monoclinic TiMgSe$_3$ [Cm, monoclinic]
functional: DFT-r2SCAN
average first-shell bond length around the Se site: 2.738 Å

tetragonal Pt$_2$BaS$_3$ [P4$_1$2$_1$2, tetragonal], +0.8% isotropic strain within the (001) plane
functional: PET-OMAD-S (machine-learned potential)
mean atomic volume: 23.5 Å3/atom
experiment: unstrained Pt2BaS3 (P41212): volume = 23.55 Å³/atom (diffraction)

hexagonal InCoNi [P6$_3$/mmc, hexagonal]
functional: DFT-PBE
mean atomic volume: 14.1 Å3/atom

cubic Ba$_3$SiO [Pm$\bar{3}$m, cubic]
functional: SevenNet-0 (machine-learned potential)
compression modulus: 41 GPa

HfZr3O8 [P-4m2]
functional: SevenNet-0 (machine-learned potential)
mean atomic volume: 11.6 Å3/atom

orthorhombic Pt$_2$GeSi [Pmc2$_1$, orthorhombic], uniaxial strain ∥ [001]: +1.2%
functional: DFT-PBEsol
mean atomic volume: 15.6 Å3/atom

rhombohedral AlGa$_5$N$_6$ [R3, rhombohedral], uniaxial strain ∥ [0001]: +0.8%
functional: DFT-PBE
strain averaged over the two transverse directions: -0.140 %

trigonal In$_3$As$_2$Sb [P3m1, trigonal]
functional: DFT-PBEsol
C$_{44}$: 21.00 GPa
ν$_{VRH}$: 0.298
Vickers hardness predicted by an empirical model: 3.531 GPa
v$_L$ (polycrystal): 3.802 km/s
polycrystalline shear wave velocity: 2.040 km/s
elastic Debye temperature θ$_D$: 217.4 K

4H-Ge [P63/mmc], -2.4% biaxial strain in the (0001) plane
functional: GFN1-xTB (tight binding)
lowest Γ-point phonon frequency excluding acoustic modes (imaginary reported as negative): 39.68 cm⁻¹

monoclinic GaCr$_2$As [P2$_1$, monoclinic], +6.75% [100]/[010] shear strain
functional: DFT (LDA)
magnetic moment: 0.16 μB/atom

trigonal MgPbSeTe [P3m1, trigonal], at 1.5 GPa
functional: GW (G0W0 from PBE)
theoretical E$_g$^dir: 1.744 eV

gray tin (Sn)
functional: DFT (LDA)
mean atomic volume: 33.0 Å3/atom
experiment: volume = 34.19 Å³/atom (diffraction)

AlFe$_2$B$_2$ MAB phase
functional: LDA (VWN)
magnetic moment: 0.45 μB/atom
experiment: saturation moment per atom = 0.5 μB (orthorhombic AlFe2B2 type, powder, SQUID magnetometry)

trigonal Ta$_2$HfO$_6$ [P$\bar{3}$m1, trigonal]
functional: MACE-MPA-0 (machine-learned potential)
remark: doubtful: it relaxed to a cell whose proportions differ from the given one's by over 8%
mean atomic volume: 10.6 Å3/atom

tetragonal PbZrSr$_2$O$_6$ [P4/mmm, tetragonal]
functional: SevenNet-l3i5 (machine-learned potential)
G$_{VRH}$: 68.24 GPa
aggregate Young's modulus Y (VRH): 174.7 GPa
C$_{11}$: 221.2 GPa
C$_{12}$: 104.8 GPa
C$_{13}$: 71.21 GPa
C$_{33}$: 252.5 GPa

trigonal Pt$_3$S$_4$Se$_2$ [P$\bar{3}$m1, trigonal], +1.5% isotropic strain within the (0001) plane
functional: DFT (LDA)
remark: doubtful: it includes the strain energy of another functional's geometry
elastic strain energy: 20.21 meV per atom

tetragonal NbZrSr$_2$O$_6$ [P4/mmm, tetragonal], input structure in space group P4/mmm
functional: DFT-PBEsol
theoretical energy band gap: 0.00 eV

monoclinic NbTaN$_2$ [Cm, monoclinic], uniaxial strain ∥ [001]: -1.2%
functional: DFT (LDA)
mean atomic volume: 11.0 Å3/atom

orthorhombic MnCoAs$_2$ [Pmn2$_1$, orthorhombic], at 8 GPa
functional: DFT-PBEsol
electronic density of states near the Fermi level (within about 0.2 eV): 0.783 states/eV per atom
spin polarisation near the Fermi level: -64.50 %
largest local spin magnetic moment μ$_{spin}$: 1.182 μB

Ba2ZrSnO6 [P4/mmm], +3.6% biaxial strain in the (110) plane
functional: DFT-PBEsol
CBM effective mass: 0.39 m_0

rhombohedral Ge$_2$SSe [R$\bar{3}$m, rhombohedral]
functional: PET-OMat-S (machine-learned potential)
C$_{44}$: 50.76 GPa
ν$_{VRH}$: 0.254
v$_L$ (polycrystal): 4.549 km/s
polycrystalline shear wave velocity: 2.614 km/s
elastic Debye temperature θ$_D$: 311.1 K

tetragonal NbAs [I4$_1$md, tetragonal]
functional: DFT-PBE
remark: doubtful: the k-mesh, or the interpolation on it, may be too coarse; without LO-TO splitting
ω$_{max}$(Γ): 258 cm⁻¹
experiment: highest zone-centre phonon = 275 cm⁻¹ (body-centred tetragonal, non-centrosymmetric (C4v), single crystal, 300 K, Raman spectroscopy)

tetragonal Si$_2$C$_3$ [I$\bar{4}$m2, tetragonal], uniaxial strain ∥ [001]: +2.4%
functional: Tersoff (force field)
mean atomic volume: 9.7 Å3/atom

In2Ga2P3As [R3m], +1.5% biaxial strain in the (0001) plane
functional: RPBE
mean atomic volume: 26.1 Å3/atom